First-principles data

C18 F10 S2 (P-1) by r2SCAN+rVV10 -> volume 11.8 Å³ per atom [experiment: volume 12.09 Å³/atom (90 K, diffraction)]
Co1 O6 Ru1 Sr1 (P312) by r2SCAN+U -> volume 12.8 Å³ per atom
Mg15 Sb1 (P-6m2) by DFT (r2SCAN) -> volume 22.6 Å³ per atom
Ag2 Ba1 Cr1 Se4 (I222) by r2SCAN+rVV10 -> volume 25.8 Å³ per atom